TiMoN2 [P-6m2]
functional: PBE
lattice constant a: 2.895 Å
lattice constant c: 5.413 Å
density: 7.262 g/cm³
mean distance to the nearest neighbour: 2.147 Å
shortest distance between two atoms: 2.143 Å

B2PN [P-4m2], Se at the P position (Se(P)), 1/8 substitution
functional: r²SCAN
lattice constant a: 2.929 Å
lattice constant c: 4.116 Å
mean distance from the doped site to its 4 nearest neighbours: 1.999 Å
change in volume per atom: 1.388 %

Al2NP [P3m1], O at the N position (O(N)) (site 1 of 3), 1/9 substitution
functional: LDA
lattice constant a: 3.529 Å
lattice constant c: 16.68 Å
mean distance from the doped site to its 4 nearest neighbours: 2.130 Å
change in volume per atom: 1.168 %

InAlPAs [P3m1], C substituting for As, 1 in 9
functional: PBE
lattice constant a: 4.053 Å
lattice constant c: 6.745 Å
mean distance from the doped site to its 4 nearest neighbours: 2.155 Å
change in volume per atom: -3.323 %

PdPb2 [I4/mcm], Ga at the Pb position (Ga(Pb)), 1/16 substitution
functional: PBE
lattice constant a: 6.971 Å
lattice constant c: 5.927 Å
mean distance from the doped site to its 15 nearest neighbours: 3.395 Å
change in volume per atom: -1.543 %

HfPdSi [Pnma]
functional: PBE
lattice constant a: 6.594 Å
lattice constant b: 3.892 Å
lattice constant c: 7.603 Å
measured: a = 6.57, b = 3.874, c = 7.565 Å (diffraction, on the paper's own axes)

BiSb3Se3Te3 [Cm], As substituting for Se (next to 3 Bi and 3 Sb), 1 in 9
functional: PBE+D3(BJ)
lattice constant a: 7.211 Å
lattice constant b: 4.151 Å
lattice constant c: 19.47 Å
mean distance from the doped site to its 6 nearest neighbours: 2.952 Å
change in volume per atom: -1.087 %

lacunar spinel GaTa4Se8
functional: PBEsol
lattice constant a: 10.34 Å
density: 8.559 g/cm³
mean distance to the nearest neighbour: 2.490 Å
shortest distance between two atoms: 2.434 Å
measured: a = 10.364 Å (single crystal, 90 K, single-crystal X-ray diffraction)

SnPtSe4 [C2/m]
functional: PBE+D3(BJ)
lattice constant a: 12.75 Å
lattice constant b: 3.810 Å
lattice constant c: 6.577 Å
density: 7.596 g/cm³
mean distance to the nearest neighbour: 2.564 Å
β of the conventional cell: 120.5 °

LaCu2Si2 [I4/mmm], As at the Si position (As(Si)), 1/10 substitution
functional: PBEsol
lattice constant a: 4.113 Å
lattice constant c: 9.870 Å
mean distance from the doped site to its 5 nearest neighbours: 2.510 Å
change in volume per atom: 0.575 %

MgWO4 [I41/amd]
functional: PBEsol
lattice constant a: 6.736 Å
lattice constant c: 6.710 Å
density: 5.937 g/cm³
mean distance to the nearest neighbour: 1.828 Å
shortest distance between two atoms: 1.788 Å
measured: MgWO4 (P2/c): density = 6.89 g/cm³

ordered Ba0.5Ca0.5TiO3 [Amm2], Cs at the Ba position (Cs(Ba)), 1/4 substitution
functional: r²SCAN
lattice constant a: 7.790 Å
lattice constant b: 5.612 Å
lattice constant c: 5.659 Å
mean distance from the doped site to its 12 nearest neighbours: 2.928 Å
change in volume per atom: 0.929 %